Task: estimate the PBE+D3(BJ) result for HfNCl in R-3m (+1.6% biaxial strain in the (0001) plane).
Answer: lattice parameter a 3.631 Å, c-axis lattice parameter 27.34 Å, calculated density 7.275 g/cm3, mean nearest-neighbour distance 2.343 Å, shortest Hf–X distance (X in the first shell) 2.138 Å and maximum first-shell bond length around hafnium 2.139 Å
When unstrained HfNCl (R-3m) is measured, a = 3.577, c = 27.711 Å (single crystal, single-crystal X-ray diffraction).

Q: What does DFT-LDA give for PbRu$_{2}$SnO$_{6}$ in P4/mmm, no. 123 (external pressure of 4 GPa)?
A: The lattice parameter a is 3.868 Å, the c-axis lattice parameter is 7.687 Å, the calculated density is 9.008 g/cm3, the mean nearest-neighbour distance is 2.084 Å, the shortest Pb–X distance (X in the first shell) is 2.735 Å and the maximum first-shell bond length around lead is 2.774 Å.

Q: What does GGA-PBE give for ordered Hg$_{0.5}$Zn$_{0.5}$Te in P-4m2, no. 115 (ε$_{biax}$ = +1.5% in the (110) plane)?
A: The lattice parameter a is 4.517 Å, the c-axis lattice parameter is 6.552 Å, the calculated density is 6.478 g/cm3, the mean nearest-neighbour distance is 2.751 Å, the shortest Hg–X distance (X in the first shell) is 2.874 Å and the maximum first-shell bond length around mercury is 2.874 Å.

Q: What does r2SCAN meta-GGA give for ordered W$_{0.375}$Mo$_{0.625}$N in P3m1, no. 156 (under uniaxial strain of +1.6% in the [0001] direction)?
A: The lattice parameter a is 2.840 Å, the c-axis lattice parameter is 23.34 Å, the calculated density is 11.65 g/cm3, the mean nearest-neighbour distance is 2.161 Å, the shortest N–X distance (X in the first shell) is 2.128 Å and the maximum first-shell bond length around nitrogen is 2.282 Å.

Task: estimate the GGA-PBEsol result for Li2CuBi in Fm-3m.
Answer: lattice parameter a 6.406 Å, calculated density 7.237 g/cm3, mean nearest-neighbour distance 2.774 Å, shortest Li–X distance (X in the first shell) 2.774 Å and maximum first-shell bond length around lithium 2.774 Å

Q: What does GGA-PBE give for Ba$_{2}$Cd$_{2}$BiAsF$_{2}$ in P4mm, no. 99?
A: The lattice parameter a is 4.576 Å, the c-axis lattice parameter is 9.861 Å, the calculated density is 6.606 g/cm3, the mean nearest-neighbour distance is 2.787 Å, the shortest Bi–X distance (X in the first shell) is 3.004 Å and the maximum first-shell bond length around bismuth is 3.004 Å.

Q: What does GGA-PBE give for ordered W$_{0.5}$Mo$_{0.5}$O$_{3}$ in Pmma, no. 51 (ε$_{biax}$ = +1% in the (100) plane)?
A: The lattice parameter a is 7.530 Å, the cell length b is 7.614 Å, the c-axis lattice parameter is 4.108 Å, the calculated density is 5.299 g/cm3, the mean nearest-neighbour distance is 1.826 Å and the shortest O–X distance (X in the first shell) is 1.713 Å.

Q: What does GGA-PBE give for Zn$_{7}$Se$_{2}$Te$_{5}$ in R3m, no. 160 (ε$_{biax}$ = -1.6% in the (0001) plane)?
A: The lattice parameter a is 4.220 Å, the c-axis lattice parameter is 74.05 Å, the calculated density is 5.468 g/cm3, the mean nearest-neighbour distance is 2.574 Å, the shortest Zn–X distance (X in the first shell) is 2.482 Å and the maximum first-shell bond length around zinc is 2.675 Å.

Q: What does GGA-PBE give for TbLa$_{3}$V$_{8}$As$_{8}$ in P4/mmm, no. 123?
A: The lattice parameter a is 3.812 Å and the c-axis lattice parameter is 26.03 Å.

Q: What does GGA-PBE give for ordered NiGe$_{0.25}$Si$_{0.75}$ in Pm, no. 6 (ε$_{biax}$ = +2.4% in the (010) plane)?
A: The lattice parameter a is 5.332 Å, the cell length b is 3.276 Å, the c-axis lattice parameter is 5.808 Å, the calculated density is 6.410 g/cm3, the mean nearest-neighbour distance is 2.312 Å and the shortest Ni–X distance (X in the first shell) is 2.290 Å.

Task: estimate the GGA-PBE result for Ba$_{2}$LaCu$_{3}$O$_{7}$ in Pmmm, no. 47 (ε$_{biax}$ = -1.5% in the (001) plane).
Answer: lattice parameter a 3.854 Å, cell length b 3.925 Å, c-axis lattice parameter 12.08 Å, calculated density 6.508 g/cm3, mean nearest-neighbour distance 2.109 Å and shortest Cu–X distance (X in the first shell) 1.881 Å
As measured, Ba2LaCu3O7 (La-123 structure, Pmmm) has a = 3.923, c = 11.782 Å (X-ray diffraction, on the paper's own axes).

Task: estimate the GGA-PBE result for TiCoNiSi$_{3}$ in R3m, no. 160 (ε$_{biax}$ = +2% in the (0001) plane).
Answer: lattice parameter a 3.918 Å, c-axis lattice parameter 19.20 Å, calculated density 4.874 g/cm3, mean nearest-neighbour distance 2.358 Å, shortest Ni–X distance (X in the first shell) 2.385 Å and maximum first-shell bond length around nickel 2.506 Å

Q: What does GGA-PBE give for Hf3NbO8 in I-42m (-0.5% uniaxial strain along [001])?
A: The lattice parameter a is 5.086 Å, the c-axis lattice parameter is 10.38 Å, the calculated density is 9.359 g/cm3, the mean nearest-neighbour distance is 2.043 Å, the shortest Nb–X distance (X in the first shell) is 1.992 Å and the maximum first-shell bond length around niobium is 1.992 Å.

Task: estimate the GGA-PBE result for Y$_{3}$Mn$_{6}$Al$_{2}$ in I-42m, no. 121.
Answer: lattice parameter a 9.221 Å and c-axis lattice parameter 9.276 Å

Q: What does GGA-PBEsol give for NiAs in Cmc2$_{1}$, no. 36?
A: The lattice parameter a is 10.79 Å, the cell length b is 6.223 Å, the c-axis lattice parameter is 4.956 Å, the calculated density is 8.002 g/cm3, the mean nearest-neighbour distance is 2.386 Å and the shortest interatomic distance involving Ni is 2.384 Å.
Experiment gives it a = 10.857, b = 6.268, c = 5.034 Å (diffraction, on the paper's own axes). Experiment gives NiAs (niccolite, P63/mmc) a density of 7.5 g/cm³.

Task: estimate the GGA-PBEsol result for Mn$_{2}$AlB$_{2}$ MAB phase.
Answer: lattice parameter a 2.870 Å, cell length b 11.00 Å, c-axis lattice parameter 2.798 Å, calculated density 5.960 g/cm3 and mean nearest-neighbour distance 1.991 Å
In experiments on Mn2AlB2 (Cmmm), a = 2.921, b = 11.071, c = 2.897 Å (single crystal, 296 K, single-crystal X-ray diffraction, on the paper's own axes).

Task: estimate the GGA-PBEsol result for FeB-type HfSi in Pnma.
Answer: lattice parameter a 6.840 Å, cell length b 3.766 Å, c-axis lattice parameter 5.210 Å, calculated density 10.22 g/cm3, mean nearest-neighbour distance 2.573 Å and shortest interatomic distance involving Hf 2.690 Å
In the lab, it shows a = 6.889, b = 3.772, c = 5.223 Å (diffraction, on the paper's own axes) and a density of 10.27 g/cm³ (FeB type).

Task: estimate the GGA-PBEsol result for LaOs$_{3}$Si$_{2}$ in P6/mmm, no. 191.
Answer: lattice parameter a 5.540 Å, c-axis lattice parameter 3.752 Å, calculated density 12.75 g/cm3, mean nearest-neighbour distance 2.587 Å, shortest La–X distance (X in the first shell) 3.198 Å and maximum first-shell bond length around lanthanum 3.752 Å

Q: What does PBE+D3(BJ) give for ordered Sn$_{0.5}$Ge$_{0.5}$F$_{4}$ in C2/m, no. 12 (under uniaxial strain of +2% in the [010] direction)?
A: The lattice parameter a is 9.226 Å, the cell length b is 4.088 Å, the c-axis lattice parameter is 7.938 Å, the calculated density is 4.206 g/cm3, the mean nearest-neighbour distance is 1.864 Å and the shortest Sn–X distance (X in the first shell) is 1.892 Å.

Task: estimate the GGA-PBE result for YSc2InN4 in P4mm (at 7.5 GPa).
Answer: lattice parameter a 3.261 Å, c-axis lattice parameter 9.244 Å, calculated density 5.908 g/cm3, mean nearest-neighbour distance 2.220 Å, shortest Y–X distance (X in the first shell) 2.311 Å and maximum first-shell bond length around yttrium 2.407 Å

Q: What does GGA-PBE give for AgInSn in Cm, no. 8 (ε$_{biax}$ = -1% in the (010) plane)?
A: The lattice parameter a is 11.01 Å, the cell length b is 4.302 Å, the c-axis lattice parameter is 3.097 Å, the calculated density is 8.002 g/cm3, the mean nearest-neighbour distance is 3.091 Å and the shortest Ag–X distance (X in the first shell) is 3.087 Å.

Task: estimate the r2SCAN meta-GGA result for ordered Cd$_{0.5}$Hg$_{0.5}$S in R3m, no. 160 (ε$_{biax}$ = -1.2% in the (0001) plane).
Answer: lattice parameter a 4.134 Å, c-axis lattice parameter 20.66 Å, calculated density 6.144 g/cm3, mean nearest-neighbour distance 2.544 Å, shortest S–X distance (X in the first shell) 2.538 Å and maximum first-shell bond length around sulfur 2.559 Å

Q: What does DFT-LDA give for Co6ZnGeC2 in P4/mmm (-0.8% biaxial strain in the (001) plane)?
A: The lattice parameter a is 3.619 Å, the c-axis lattice parameter is 7.363 Å, the calculated density is 8.877 g/cm3, the mean nearest-neighbour distance is 1.961 Å, the shortest C–X distance (X in the first shell) is 1.801 Å and the maximum first-shell bond length around carbon is 1.881 Å.

Q: What does GGA-PBEsol give for tetragonal perovskite BaTiO$_{3}$?
A: The lattice parameter a is 3.968 Å, the c-axis lattice parameter is 4.070 Å, the calculated density is 6.044 g/cm3, the mean nearest-neighbour distance is 2.089 Å and the shortest interatomic distance involving Ti is 1.840 Å.
In the lab, BaTiO3 (P4mm) shows a = 3.994, c = 4.038 Å (tetragonal perovskite, 298 K) and a density of 6.02 g/cm³ (perovskite).

Q: What does GGA-PBEsol give for Ti$_{4}$CN$_{3}$ in Pmmm, no. 47 (external pressure of 12 GPa)?
A: The lattice parameter a is 2.950 Å, the cell length b is 4.170 Å, the c-axis lattice parameter is 11.81 Å, the calculated density is 5.613 g/cm3, the mean nearest-neighbour distance is 2.079 Å and the shortest C–X distance (X in the first shell) is 2.073 Å.

Q: What does r2SCAN meta-GGA give for NbTi$_{2}$Si$_{2}$Ge in P2/m, no. 10 (ε$_{biax}$ = +3% in the (001) plane)?
A: The lattice parameter a is 3.039 Å, the cell length b is 3.823 Å, the c-axis lattice parameter is 8.338 Å, the calculated density is 5.467 g/cm3, the mean nearest-neighbour distance is 2.605 Å and the shortest Si–X distance (X in the first shell) is 2.583 Å.

Q: What does GGA-PBEsol give for InGa$_{2}$Sb$_{3}$ in R3, no. 146?
A: The lattice parameter a is 7.627 Å, the c-axis lattice parameter is 21.80 Å, the calculated density is 5.620 g/cm3 and the mean nearest-neighbour distance is 2.674 Å.

Q: What does GGA-PBE give for Mo$_{3}$Cr$_{2}$FeB in Fd-3m, no. 227?
A: The lattice parameter a is 11.25 Å.

Task: estimate the DFT-LDA result for Y$_{2}$Sc$_{4}$InN$_{7}$ in Cm, no. 8.
Answer: lattice parameter a 14.14 Å, cell length b 3.243 Å, c-axis lattice parameter 7.928 Å, calculated density 5.636 g/cm3, mean nearest-neighbour distance 2.234 Å and ∠(a, c) of the conventional cell 112.4 degrees

Q: What does PBE+U give for EuZn3Al7 in R-3c?
A: The lattice parameter a is 8.211 Å and the c-axis lattice parameter is 20.79 Å.

Task: estimate the GGA-PBE result for LaYNb$_{2}$O$_{8}$ in C2, no. 5 (under uniaxial strain of -1% in the [010] direction).
Answer: lattice parameter a 7.338 Å, cell length b 11.28 Å, c-axis lattice parameter 5.232 Å, calculated density 5.606 g/cm3, mean nearest-neighbour distance 1.971 Å and shortest La–X distance (X in the first shell) 2.464 Å

Q: What does GGA-PBEsol give for Sr$_{2}$ZrVS$_{6}$ in P-3m1, no. 164 (external pressure of 4.5 GPa)?
A: The lattice parameter a is 6.393 Å, the c-axis lattice parameter is 5.633 Å, the calculated density is 4.245 g/cm3, the mean nearest-neighbour distance is 2.519 Å and the average distance from the V site to its 6 nearest neighbors is 2.352 Å.